Computed values

- ScZrN2 [R-3m]: r2SCAN+rVV10 volume 12 Å³ per atom
- Ta3TiCu3O11 [R-3c]: r2SCAN+U volume 11 Å³ per atom
- Al12Mg12YLi4 [I-43m]: DFT (r2SCAN) volume 19 Å³ per atom
- NbTa3C4 [Pm-3m]: DFT (r2SCAN) volume 11 Å³ per atom
- monoclinic ferric phosphate: r2SCAN+U volume 14 Å³ per atom [experiment: volume 13.69 Å³/atom (295 K, diffraction)]
- TaTi2GaScSbO12 [Cm]: DFT (r2SCAN) volume 11 Å³ per atom
- Tl2Sb2O9P2 [P-1]: DFT (r2SCAN) volume 18 Å³ per atom
- MgIrO3 [R-3]: DFT (r2SCAN) volume 11 Å³ per atom
- Al12Ta5Ti3Hf8 [P6mm]: DFT (r2SCAN) volume 18 Å³ per atom
- Mn3Si [I4/mmm]: DFT (r2SCAN) volume 12 Å³ per atom [experiment: Mn3Si (Fm-3m): volume 11.71 Å³/atom (diffraction)]
- In5Ga2 [Ibam]: DFT (r2SCAN) volume 24 Å³ per atom
- Re2Sc3GeB2 [I4cm]: DFT (r2SCAN) volume 14 Å³ per atom
- GaInPtCa2As3 [P3m1]: r2SCAN+rVV10 volume 24 Å³ per atom
- CdZnO2 [I-42d]: hybrid DFT (HSE06) volume 14 Å³ per atom
- IrLaBa3 [P4/mmm]: DFT (r2SCAN) volume 47 Å³ per atom
- NiMgLi3O2F3 [I4mm]: DFT (r2SCAN) volume 9 Å³ per atom